First-principles data

When a neutral N interstitial in Ni2Zn3Si [Fd-3m] (24-atom cell) is calculated with GGA-PBE, the greatest distance moved by any host atom is 0.275 angstrom. When In2Ga2As3Sb [Amm2] is calculated with GGA-PBEsol (remark: doubtful: it includes the strain energy of another functional's geometry), the formation energy is -0.17 eV atom⁻¹. We ran GGA-PBEsol on a (110)-oriented LiMg2Pt surface [Fm-3m] (11.3 Å film) and found that its work function Φ is 3.87 eV. When a (100)-oriented ordered NiGe0.5Si0.5 surface [Pmn21] (6.8 Å film) is calculated with optB88-vdW (remark: doubtful: it includes the strain energy of another functional's geometry), the specific surface energy is 1.81 J m⁻². When a sheet of lanthanum tritelluride [Cmcm] (1 layer) is calculated with LDA (remark: doubtful), the cleaving energy is 0.27 J m⁻². When a (010)-oriented ordered Si0.5Ge0.5 surface [Pmm2] (21.8 Å film, hydrogen-capped) is calculated with rVV10, the computed electronic band gap is 0.77 eV. Experimentally, Si0.5Ge0.5 (alloy, amorphous) has an optical gap of 1.45 eV (film, hydrogenated a-Si,Ge:H, about 50 at.% Ge, glow discharge, Tauc plot). We ran GGA-PBEsol on a (001)-oriented B27 titanium monosilicide surface (5.0 Å film) (remark: doubtful: it includes the strain energy of another functional's geometry) and found that its specific surface energy is 2.63 J m⁻². We ran vdW-DF-cx on TeSe2 [C2] (remark: doubtful: the cell and its end members may not have kept one structure) and found that its ΔH_mix from the P3121 end members Te and Se is -25.52 meV atom⁻¹. When a neutral Co-on-Pt antisite in FeCo2Pt [Pmmm] (32-atom cell) is calculated with GGA-PBEsol, the average outward movement of the atoms coordinating the defect site is -0.053 angstrom and the greatest distance moved by any host atom is 0.062 angstrom. We ran r²SCAN on a (100)-oriented D022-TiGa3 surface [I4/mmm] (3.7 Å film) and found that its average DOS within approximately ±0.2 eV of the Fermi level is 0.778 states/eV per atom. When a (001)-oriented strontium disilicide surface [P4332] (8.1 Å film) is calculated with r²SCAN, the computed electronic band gap is 0.00 eV. Experimentally, bulk SrSi2 (P4332) has a band gap of 0.04 eV (polycrystal, electrical transport). When a sheet of WSSe [Cm] (1 layer) is calculated with r2SCAN+rVV10 (remark: doubtful), the conduction band minimum below the vacuum level is 4.05 eV. We ran r²SCAN on a Hg atom occupying an In lattice site in indium phosphide (1 in 16) and found that its a is 5.901 angstrom, its average distance from the dopant site to its 4 nearest neighbors is 2.553 angstrom and its relative change in volume per atom is -0.211 %. We ran GGA-PBEsol on a neutral Zn-on-Cd antisite in Cd2ZnTe3 [I-4m2] (30-atom cell, from the pure elements) and found that its ΔE_f is -0.02 eV. When a sheet of Bi3Sb3Se3Te2S4 is calculated with LDA, the conduction band minimum below the vacuum level is 5.16 eV. When a neutral O interstitial in ZrTa4C5 [I4/m] (30-atom cell) is calculated with GGA-PBE, the average DOS within approximately ±0.4 eV of the Fermi level is 0.274 states/eV per atom. We ran GGA-PBE on a neutral Ge-on-Sn antisite (4-fold site) in ordered SnSi1.5Ge1.5C [Cm] (30-atom cell) and found that its average DOS within approximately ±0.4 eV of the Fermi level is 0.141 states/eV per atom. We ran GGA-PBE on a (11-20)-oriented wurtzite copper(I) chloride surface (7.4 Å film) (remark: doubtful: it includes the strain energy of another functional's geometry) and found that its specific surface energy is 0.02 J m⁻². When EuPbS2 [R-3m] is calculated with GGA-PBE, the max. atomic spin moment m_s is 6.583 μ_B. When a (11-20)-oriented Ba2Li2CS surface [P-6m2] (8.3 Å film) is calculated with PET-MAD-S 1.6 (machine-learned potential), the specific surface energy is 0.48 J m⁻². We ran GGA-PBEsol on a (001)-oriented AuBe surface [P213] (9.3 Å film) (remark: doubtful) and found that its average DOS within approximately ±0.2 eV of the Fermi level is 0.265 states/eV per atom. When a sheet of BiAs2Sb3Se4Te5 is calculated with GGA-PBE, the computed electronic band gap is 0.46 eV. When LuSc5Ta2O14 [C2] is calculated with MACE-MPA-0 (machine-learned potential), the volume per atom is 12.0 Å³ per atom. We ran LDA (VWN) on a (001) film of cobalt (about 14 Å thick, with Ni for the outermost Co) and found that its average DOS within approximately ±0.2 eV of the Fermi level is 1.255 states/eV per atom, its DOS spin polarization near E_F is -72.26 % and its max. atomic spin moment m_s is 1.645 μ_B. When a neutral H interstitial in Sn2S3Se [P3m1] (24-atom cell, from the pure elements) is calculated with PBE+D3(BJ), the ΔE_f is 0.61 eV. When the (100) surface of NiCu2 [C2/m] (11.4 Å film) is calculated with GGA-PBE, the average nearest-neighbor distance is 2.469 angstrom, the separation of the film's two opposite outermost atomic planes is 10.07 angstrom and the shortest interatomic contact is 2.395 angstrom. When a (001)-oriented sodium sulphide surface [Pnma] (4.2 Å film) is calculated with GGA-PBE (remark: doubtful: it includes the strain energy of another functional's geometry), the specific surface energy is 0.30 J m⁻². When a (010)-oriented ordered Al0.5Ga0.5P0.5As0.5 surface [Pmc21] (13.6 Å film) is calculated with HSE06@PBE, the computed E_g (direct) is 1.937 eV. When a (001)-oriented SrAg2Hg surface [Cmcm] (11.3 Å film) is calculated with GGA-PBE, the average nearest-neighbor distance is 2.954 angstrom, the separation of the film's two opposite outermost atomic planes is 10.07 angstrom and the shortest interatomic contact is 2.759 angstrom. We ran r²SCAN on the (001) surface of LuAgSe2 [P212121] (20.1 Å film) and found that its average nearest-neighbor distance is 2.674 angstrom, its separation of the film's two opposite outermost atomic planes is 20.02 angstrom and its shortest interatomic contact is 2.517 angstrom. We ran GGA-PBE on a (10-10)-oriented hexagonal rhodium monoboride surface (5.8 Å film) (remark: doubtful) and found that its average DOS within approximately ±0.2 eV of the Fermi level is 0.219 states/eV per atom. We ran r²SCAN on a sheet of WMoS2Se2 [Cm] (1 layer) and found that its harmonic mean of the directional hole effective masses is 0.529 m0.